Computed values

Within r2SCAN, W2Ag [Cmmm] is found to have a mass per unit volume of 16.35 g cm⁻³, an average nearest-neighbor distance of 2.689 Å, a lattice parameter along the a axis of 4.195 Å, a lattice constant b of 10.70 Å, a unit cell dimension c of 4.304 Å and an avg. 1NN shell distance (W site) of 2.867 Å.
Within PBEsol, a 2D sheet of WCrO6 (in the unit cell of WMoO6) (remark: doubtful) is found to have a theoretical lowest direct band-gap energy E_dir of 1.134 eV.
SrCaHfZrO6 [F-43m] (under an applied pressure of 12 GPa) was studied in r2SCAN+rVV10, where its theoretical E_gap equals 4.18 eV.
Ga2AlSb3 [I-4m2] ([110], [001] shear strain component = +0.75%) was studied in PET-OMAD-S (machine-learned potential), where its strain energy equals 0.189 meV atom⁻¹ and its shear component of the stress tensor equals 0.274 GPa.
Within PET-OMat-S (machine-learned potential), In3Ga2AlAs6 [C2] is found to have a lowest optical-branch frequency at the BZ center (negative for an imaginary mode) of 54.63 cm⁻¹.
YInO3 [R3c] was studied in PBEsol (remark: without LO-TO splitting), where its highest-frequency Γ mode without LO–TO splitting equals 578 cm⁻¹. Experiment gives YInO3 (P63cm) a highest zone-centre phonon of 611 cm⁻¹ (powder, 295 K, Raman).
Within RPBE, YGaO3 [P3m1] (remark: doubtful: it relaxed to a cell whose proportions differ from the given one's by over 8%; without LO-TO splitting) is found to have a highest-frequency Γ mode without LO–TO splitting of 717 cm⁻¹.
Within r2SCAN, Ti6C5 [C2/m] is found to have a mass per unit volume of 4.705 g cm⁻³, an average nearest-neighbor distance of 2.086 Å, a lattice parameter along the a axis of 5.323 Å, a lattice constant b of 9.191 Å, a unit cell dimension c of 5.318 Å and a lattice angle β of the conventional cell of 109.6 degrees.
Ba2LaSbO6 [R-3] (under biaxial strain of +2% in the (0001) plane) was studied in PBE, where its lattice parameter along the a axis equals 6.309 Å, its unit cell dimension c equals 14.69 Å, its mass per unit volume equals 6.209 g cm⁻³, its average nearest-neighbor distance equals 2.235 Å, its min. Ba–1NN distance equals 2.827 Å and its distance from Ba to its farthest first-shell neighbor equals 2.827 Å.
Within SevenNet-l3i5 (machine-learned potential), Sc6GaN7 [Immm] is found to have a bulk modulus K of 199 GPa.
FeNiSbBr [P3m1] (in the unit cell of FeNiAsBr) was studied in PBEsol, where its theoretical E_gap equals 0.00 eV.
Within RPBE, RuIr [P-6m2] (under biaxial strain of -3% in the (0001) plane) is found to have a near-Fermi-level density of states (DOS, window half-width ≈ 0.2 eV) of 0.886 states/eV per atom and an average vF of 5.947 10⁵ m/s.
Ni3Fe [Fm-3m] was studied in PBE, where its volume equals 11.2 Å3/atom. Experimentally, Ni3Fe (Pm-3m) has a volume of 11.14 Å³/atom (diffraction).
Within PBEsol, In2CTe [R3m] (-1% biaxial strain in the (0001) plane) is found to have a strain energy of 2.604 meV atom⁻¹ and an average in-plane stress (tensile positive) of -1.493 GPa.
Nb2O5 [Pbam] (+0.75% biaxial strain in the (010) plane) was studied in PBE, where its distance from Nb to its farthest first-shell neighbor equals 2.104 Å.
Within LAK, Sr2LaRuO6 [R-3] (remark: doubtful: it includes the strain energy of another functional's geometry) is found to have a formation enthalpy of -2.74 eV/atom.